{"compound": "RbBiO2(130)", "space_group": "C2/c", "method": "DFT-r2SCAN", "γ_surf [J m-2]": 0.27}
{"compound": "Cu6ZnAl6", "space_group": "Immm", "method": "DFT-r2SCAN", "ρ_calc [g/cc]": 5.65, "formation energy ΔE_cp relative to the most competing phases [meV atom⁻¹]": 95, "cohesive energy of the solid [eV/atom]": 3.70, "N(E_F) [per eV per atom]": 0.33}
{"compound": "Na3Fe5O9", "space_group": "C2/c", "method": "DFT-HSE06", "average volume per atom [A^3/atom]": 12.6, "experiment": "volume = 12.59 Å³/atom (diffraction)"}
{"compound": "La5Pb3(11-22)", "space_group": "P63/mcm", "method": "r²SCAN+rVV10", "E_vac − E_F [eV]": 3.14}
{"compound": "Y16Al15RuO48", "space_group": "P-1", "system": "(102) surface", "method": "DFT-r2SCAN", "γ_surf [J m-2]": 1.67}
{"compound": "In7GaAl24P32", "space_group": "P-43m", "method": "r²SCANh", "theoretical fundamental gap including spin–orbit effects [eV]": 2.46, "ρ_calc [g/cc]": 3.04, "formation energy ΔE_cp relative to the most competing phases [meV atom⁻¹]": 12}
{"compound": "Na2GeSe3", "space_group": "P21/c", "method": "the study of doping limits (r²SCAN+rVV10, against HSE06's band edges)", "n-type Fermi-level pinning position below the conduction band edge [eV]": 0.82, "VBM-referenced Fermi energy at the hole-doping limit [eV]": 0.33}
{"compound": "HgZn2S3", "space_group": "Fdd2", "method": "r²SCAN+rVV10", "compression modulus [GPa]": 74}
{"compound": "LaCo4B", "space_group": "P6/mmm", "method": "DFT-PBEsol", "compression modulus [GPa]": 173}
{"compound": "Ba4Zr3O10(001)", "space_group": "I4/mmm", "method": "DFT-r2SCAN", "ionization potential (IP) [eV]": 4.07}
{"compound": "Cs2AgTaTe4", "space_group": "Fddd", "method": "G0W0 from r²SCAN (with r²SCAN's spin-orbit coupling added)", "theoretical minimum direct band gap (G0W0+SOC) [eV]": 2.78, "theoretical G₀W₀+SOC gap difference E_g(direct) − E_g(fundamental) [eV]": 0.17}
{"compound": "SrB4O7", "space_group": "Pmn21", "method": "DFT-HSE06", "N_v*K* (electrons, HSE06)": 0.9, "HSE06 electron effective mass along the lightest direction [m₀]": 1.14, "HSE06 conduction-band effective mass in the heavy-mass direction [m₀]": 1.95, "min[E_CB2(k) − E_CB1(k)] for k near the CBM (HSE06) [eV]": 0.30, "assured n-type complexity factor calculated with the HSE06 hybrid functional": 0.9, "assured conduction-band density of states effective mass at the HSE06 level [m₀]": 1.26}